formula & space group & system & theory & remark & result & experiment \\
\hline
NbRh2Al & - & (110) film, about 8 Å thick, with Sn for the outermost Al & HSE & - & density of electronic states g(E) within roughly 0.2 eV on either side of the Fermi level 0.556 states/eV per atom & - \\
As1 Ca1 K1 & P4/nmm, No. 129 & - & HSE & - & cell parameter a 5.118 Å; unit-cell edge length c 7.702 Å; crystal density 2.536 g/cm³; ⟨d_NN⟩ 3.077 Å; minimum interatomic distance 2.957 Å & - \\
Cl5 Co1 Tl3 & I4/mcm, No. 140 & - & GGA-PBEsol & doubtful: it relaxed to a cell whose proportions differ from the given one's by over 8% & calculated largest gap near E_F 0.582 eV; calculated HOMO-LUMO gap 0.582 eV & - \\
Br1 Ca3 Cl2 P1 & P4/mmm, No. 123 & - & PET-OMAD-S (machine-learned potential) & - & mean atomic volume 26 Å³ per atom & - \\
ordered GaP0.75As0.125Sb0.125 & Amm2, No. 38 & neutral vacancy on the P sublattice (site 3 of 3), 32-atom cell, from the pure elements & GGA-PBEsol & - & formation energy 3.3 eV & - \\
Pt2 Ti1 Zn2(001) surface & C2/m, No. 12 & 13.3 Å film & PET-OMat-S (machine-learned potential) & - & surface energy σ 1.3 J m⁻² & - \\
Ir1 Si1 Ti1 & Pnma, No. 62 & Sc dopant on a Ti site, 1 in 8 & GGA-PBEsol & - & density of electronic states g(E) within roughly 0.4 eV on either side of the Fermi level 0.616 states/eV per atom & - \\
Fe4 Ni1 Pd2 Pt2 & - & (100) film, about 11 Å thick (on the ordered crystal's own axes), with Co for the outermost Pd & r²SCAN & - & total magnetic moment per atom 1.8 Bohr magnetons per atom & - \\
ordered PtS0.75Se1.25 & Cm, No. 8 & sheet, 1 layer & HISS & - & calculated smallest direct gap 2.465 eV & - \\
Ba4 Bi2 S1(100) surface & C2/m, No. 12 & 12.3 Å film & PET-OMat-S+D3(BJ) (machine-learned potential) & - & surface energy σ 0.6 J m⁻² & - \\
ordered Sc0.125In0.5Ga0.375N & Cm, No. 8 & Cd dopant on an In site (site 2 of 4), 1 in 8 & SevenNet-0 (machine-learned potential) & - & substitutional energy 1.5 eV & - \\
Mo1 Ta2 Ti1 & Immm, No. 71 & - & r²SCAN+SOC & - & mean atomic volume 17 Å³ per atom & - \\
Lu2 O7 Si2 & P21/c, No. 14 & - & SevenNet-l3i5 (machine-learned potential) & - & G_H 69.30 GPa; polycrystalline Young's modulus (Hill) 179.1 GPa; isotropic Poisson ratio (VRH) 0.292; longitudinal sound speed in the polycrystalline material 6.160 km/s; polycrystalline transverse sound velocity 3.338 km/s; elastic Debye temperature θ_D 476.9 K & Lu2 O7 Si2 (beta (type C), C2/m): Young's modulus 198 GPa (ceramic, 300 K, nanoindentation) \\
MnCoSe2 & P-4m2 & - & DFT-LDA & doubtful: it includes the strain energy of another functional's geometry & ΔE_f -0.2 eV atom⁻¹ & - \\
Co1 Hf8 Rh1 Ru2 & I4/mmm, No. 139 & - & GGA-PBEsol & - & total magnetic moment per atom 0.0 Bohr magnetons per atom & - \\
Sb2 Sn1 Te4 & R-3m, No. 166 & Pt dopant on a Sn site, 1 in 4 & MS1 & doubtful & cell spin magnetic moment 0.017 Bohr magnetons; largest atomic spin magnetic moment 0.003 Bohr magnetons & - \\